Calculated properties

DFT-HSE06 predicts that Sb substituting for Cu (site 1 of 2) in CuPtF6 in P-1 (1 in 6) (remark: doubtful) has a computed maximum gap around the Fermi energy of 2.955 eV.
DFT-HSE06 gives Se substituting for O (5-fold site) in Sr2MgTeO6 in C2/m (1 in 24) a computed maximum gap around the Fermi energy of 3.691 eV and a computed HOMO-LUMO gap of 3.691 eV.
vdW-DF predicts that Se substituting for Te in AgInTe2 in I-42d (1 in 16) has a computed maximum gap around the Fermi energy of 0.217 eV and a computed HOMO-LUMO gap of 0.217 eV. Experimentally, undoped AgInTe2 (I-42d) has a band gap of 0.95 eV (300 K, thermal gap).
DFT-HSE06 gives a substitutional lead impurity at the silver site (Pb_Ag) in Bi2AgO3F in P21/m, #11 (1 in every 4 substituted) a computed maximum gap around the Fermi energy of 2.294 eV and a computed HOMO-LUMO gap of 0.000 eV.
DFT-HSE06 gives In substituting for Cd (site 4 of 4) in Cd4Hg2Se5Te in P3m1 (1 in 16) a computed maximum gap around the Fermi energy of 0.306 eV and a computed HOMO-LUMO gap of 0.000 eV.
HISS gives substitutional selenium (Se_C) in 3R graphite (carbon) (1 in every 50 substituted) a computed maximum gap around the Fermi energy of 0.602 eV and a computed HOMO-LUMO gap of 0.602 eV. Experimentally, undoped C (diamond, Fd-3m) has a band gap of 5.47 eV (300 K).
PBE0 gives Zn3Cd4S5Te2 in R3m, #160 a computed maximum gap around the Fermi energy of 1.170 eV and a computed HOMO-LUMO gap of 1.170 eV.
HISS gives Cl substituting for F (site 1 of 3) in BaBOF3 in P21/c (1 in 24) (remark: doubtful: the cell isn't fully relaxed) a computed maximum gap around the Fermi energy of 9.401 eV and a computed HOMO-LUMO gap of 9.401 eV.
evGW0@r²SCAN gives Zn2Hg3Cd3Se8 in Cmm2, #35 a computed maximum gap around the Fermi energy of 0.637 eV and a computed HOMO-LUMO gap of 0.637 eV.
DFT-HSE06 predicts that a substitutional antimony impurity at the silicon site (Sb_Si) in Zn2GeSi2O8 in C2/m, #12 (x_Sb = 16.7%) has a computed maximum gap around the Fermi energy of 1.985 eV, a computed HOMO-LUMO gap of 1.272 eV, a net μ_spin per cell of 1 μ_B and a maximum site-projected spin moment of 0.216 μ_B.
DFT-PBEsol gives a neutral gallium-site vacancy (V_Ga) (site 1 of 4) in Al2Ga4N5P in Cm, #8 (calculated in a cell of 36 atoms) a computed maximum gap around the Fermi energy of 0.341 eV and a computed HOMO-LUMO gap of 0.000 eV.
DFT-HSE06 gives a neutral scandium antisite on the indium site (Sc_In) in In2ScN3 in Immm, #71 (calculated in a cell of 30 atoms) a computed maximum gap around the Fermi energy of 2.147 eV and a computed HOMO-LUMO gap of 2.147 eV.
Hartree-Fock gives a neutral tantalum antisite on the niobium site (Ta_Nb) (site 2 of 4) in ordered Ta0.375Nb0.625P in Amm2, #38 (calculated in a cell of 32 atoms) a computed maximum gap around the Fermi energy of 3.188 eV and a computed HOMO-LUMO gap of 3.188 eV.
DFT-r2SCAN gives P substituting for Se (site 3 of 4) in a sheet of VPtSe4 (12.5% P) a computed maximum gap around the Fermi energy of 0.262 eV and a computed HOMO-LUMO gap of 0.262 eV.
DFT (LDA) gives strontium orthostannate in P42/ncm, #138 a computed maximum gap around the Fermi energy of 2.854 eV and a computed HOMO-LUMO gap of 2.854 eV. When Sr2SnO4 (Cmce) is measured, the optical gap is 4.6 eV (roughly, at an unstated temperature, by optical absorption).
DFT-PBEsol predicts that Sn substituting for As (site 2 of 4) in Ga3Al4As7 in Imm2 (1 in 14) has a computed maximum gap around the Fermi energy of 0.408 eV and a computed HOMO-LUMO gap of 0.000 eV.
DFT-HSE06 gives TiTlCs2Cl6 in Fm-3m, #225 (remark: doubtful) a computed maximum gap around the Fermi energy of 2.643 eV.
DFT-HSE06 predicts that a substitutional selenium impurity at the silicon site (Se_Si) (site 3 of 3) in 6H-silicon carbide in P63mc, #186 (1 in every 24 substituted) has a computed maximum gap around the Fermi energy of 1.131 eV and a computed HOMO-LUMO gap of 0.000 eV. When undoped SiC (6-layer polytype, P63mc) is measured, the band gap is 3.02 eV (optical).
AM05 predicts that barium stannate in P4/mmm, #123 (with -3% equibiaxial strain applied parallel to (001)) has a computed maximum gap around the Fermi energy of 0.884 eV and a computed HOMO-LUMO gap of 0.884 eV. Experimentally, unstrained BaSnO3 (cubic perovskite, Pm-3m) has a band gap of 2.95 eV (single crystal, optical transmission).
DFT-HSE06 gives PdRb2F2Cl2 in Pmm2, #25 (remark: doubtful) a computed maximum gap around the Fermi energy of 3.497 eV.
evGW0@r²SCAN predicts that a neutral indium antisite on the aluminum site (In_Al) in AlGa2InSb4 in P-4m2, #115 (calculated in a cell of 32 atoms) has a computed maximum gap around the Fermi energy of 0.800 eV and a computed HOMO-LUMO gap of 0.800 eV.
DFT-HSE06 predicts that C substituting for N (site 3 of 4) in Ga3N2P in Cm (1 in 12) has a computed maximum gap around the Fermi energy of 0.732 eV and a computed HOMO-LUMO gap of 0.000 eV.
DFT-r2SCAN predicts that Ag substituting for Zn in ZnO in F-43m (1 in 16) has a computed maximum gap around the Fermi energy of 0.817 eV and a computed HOMO-LUMO gap of 0.000 eV. Experiment gives undoped ZnO (zinc blende, F-43m) a band gap of 3.27 eV.
DFT (LDA) gives a substitutional iodine impurity at the chlorine site (I_Cl) in NbRbCl6 in R-3m, #166 (1 in every 24 substituted) a computed maximum gap around the Fermi energy of 1.524 eV and a computed HOMO-LUMO gap of 1.524 eV.